| Crystal | Space group | System | Functional | Average volume per atom [Å^3/atom] | experiment |
|---|---|---|---|---|---|
| Mn2SbO6 | P4_2/mnm, No. 136 | - | r²SCAN | 10.4 | - |
| OsReLuSi2 | I-4m2, No. 119 | - | r²SCAN | 16.5 | - |
| Ca5Se4I2 | R3m | - | r2SCAN+rVV10 | 29.3 | - |
| calcium fluoroberyllate | I-42m, No. 121 | - | GGA-PBE | 12.2 | - |
| Zn36Nd6Ba11Na | Imm2, No. 44 | - | GGA-PBEsol | 23.8 | - |
| CoVO4 | C2 | - | r2SCAN+U | 16.0 | - |
| CaSb2 | P21/m | - | r2SCAN+rVV10 | 28.7 | - |
| NH4PBr4 | C2/m, No. 12 | - | r2SCAN+D4 | 22.9 | - |
| Li3Mn4Ni5Ge4 | P-43m | - | r²SCAN | 12.2 | - |
| CaGeP2 | I-42d | - | r2SCAN+rVV10 | 22.7 | - |
| CdNi4Zr | P6_3mc, No. 186 | - | r²SCAN | 13.3 | - |
| manganese dioxide | Fd-3m, No. 227 | - | B3LYP | 11.1 | MnO2 (P42/mnm): volume 9.30 Å³/atom (diffraction) |
| MnCuSeI | I2_12_12_1, No. 24 | - | r²SCAN | 26.4 | - |
| U2SbN2 | I4/mmm | - | r2SCAN+rVV10 | 18.5 | volume 18.67 Å³/atom (diffraction) |
| U9N8 | C2/m | - | r²SCAN | 15.3 | - |
| PdCa3Br4 | P-3m1, No. 164 | - | r2SCAN+rVV10 | 30.1 | - |
| MgH5B | I2_12_12_1, No. 24 | - | r²SCAN | 15.7 | - |
| CrSi2O5 | Imma | - | r2SCAN+U | 14.0 | - |
| Mg2SiN3 | Cmc2_1, No. 36 | - | r²SCAN | 11.4 | - |
| CoAgNa2F6 | P2_1/c, No. 14 | - | r²SCAN | 12.4 | - |
| TlKCl2 | P4/mmm, No. 123 | - | r2SCAN+rVV10 | 26.7 | - |
| RhCu4Zn2 | R-3m | - | r²SCAN | 12.3 | - |
| Ir4ZrGd | F-43m, No. 216 | - | r²SCAN | 17.4 | - |
| GdNaK2Cl6 | I4/m, No. 87 | - | r2SCAN+rVV10 | 28.2 | - |
| GdBi3O4Cl4 | Pmm2 | - | r2SCAN+rVV10 | 18.3 | - |
| molybdenum mononitride | P6_3/mmc, No. 194 | no spin | r²SCAN | 10.0 | MoN (P63mc): volume 10.01 Å³/atom (diffraction) |
| Al5Tc2 | C2/m, No. 12 | - | BEEF-vdW | 14.5 | - |
| V3CsSb4As | P6/mmm, No. 191 | - | r²SCAN | 27.0 | - |
| Co2O3 | P-1 | - | r2SCAN+U | 9.5 | - |
| NiTeSe | C2/m | - | r²SCAN | 20.9 | - |
| PdK2O2 | Immm, No. 71 | - | r²SCAN | 16.1 | - |
| Ba2YRuO6 | Fm-3m | - | HSE | 14.4 | volume 14.50 Å³/atom (diffraction) |